Simulation summary

Formula  Space group  System  Functional  Remark  Volume [Å^3/atom]  experiment
trigonal Cd4SnSiO8  P3m1  -  DFT-r2SCAN  -  14.2  -
tetragonal intermetallic ZrRuCoGa  P-42m  -  DFT-PBEsol  -  14.2  -
Pd6CoAl2  Fmmm  -  DFT-PBEsol  not the ground state  13.9  -
monoclinic Hg3Zn3Se4Te2  Cm  (100) biaxial strain, ε = -1.6%  DFT-r2SCAN  -  27.6  -
hexagonal intermetallic ErZn5  P6/mmm  -  DFT-r2SCAN  -  16.5  volume 17.54 Å³/atom (diffraction)
Pt3Mn4Cu  I4/mmm  at 15 GPa  CHGNet 0.3.0 (machine-learned potential)  -  12.7  -
tetragonal intermetallic Ru2CoAl2  I4/mmm  -  r²SCAN+rVV10  -  13.2  -
rhombohedral tantalum niobium nitride (TaNb4N5)  R-3m  pressurized to 1.5 GPa  DFT-PBEsol  -  10.5  -